crystal, symmetry, case, theory, remark, result, experimental value
LiLaGeP2, Pmmm, on the lattice of LiLaSnP2, PBEsol, -, mean distance to the closest neighbouring atom 2.684 Å; average Ge-site bond length (8 nearest neighbors) 2.836 Å, -
trigonal GeSi5C6, "P3m1, trigonal", in the PbSi5C6 lattice, PBE0, -, theoretical band gap 3.39 eV, -
beta-quartz silicon(IV) oxide, -, -, PET-OMat-S (machine-learned potential), -, cell volume per atom 14.0 Å^3/atom, volume = 13.23 Å³/atom (diffraction)
orthorhombic tin(IV) oxide (SnO2), "C2221, orthorhombic", -, r²SCAN, -, cell volume per atom 22.8 Å^3/atom, SnO2 (P42/mnm): volume = 11.97 Å³/atom (diffraction)
tetragonal CeAlSn, "I41md, tetragonal", (001) plane strained biaxially by -2.4%, r²SCAN, "doubtful: the cells may be in different spin or electronic states, so their differences needn't come from the stated change", magnetic moment per atom 0.35 μB/atom, -
CaPTe3, R-3, -, PBE+D3(BJ), -, cell volume per atom 31.6 Å^3/atom, -
niningerite (magnesium monosulfide), -, -, r²SCAN, -, cell volume per atom 17.6 Å^3/atom, volume = 17.61 Å³/atom (diffraction)
tetragonal tantalum digermanide (TaGe2), "I4/mmm, tetragonal", -, PBE, "doubtful: differences from other cells or methods may come from unequal k-meshes, smearings or other settings; without LO-TO splitting", highest phonon wavenumber at q = 0 (without LO–TO splitting) 221 cm-1, -
rhombohedral BaAl2ZrO6, "R32, rhombohedral", -, r²SCAN, -, conduction-band effective mass 1.04 m₀, -
monoclinic KNaPt4Se3S3, "Cm, monoclinic", (001) plane strained biaxially by -0.8%, PET-OMAD-S+D3(BJ) (machine-learned potential), -, cell volume per atom 20.7 Å^3/atom, -
rhombohedral InSbSe2Te, "R3m, rhombohedral", -, PBE+D3(BJ), -, VRH shear modulus G 13.84 GPa; isotropic Young's modulus in the Voigt–Reuss–Hill (VRH) scheme 36.85 GPa; elastic constant C11 74.25 GPa; elastic constant C12 34.44 GPa; elastic constant C13 23.40 GPa; elastic constant C33 39.21 GPa, -
cubic Zr4Se3S, "Pm-3m, cubic", -, PBE, -, softest optical mode frequency at q = 0 (negative if unstable) -151.5 cm-1, -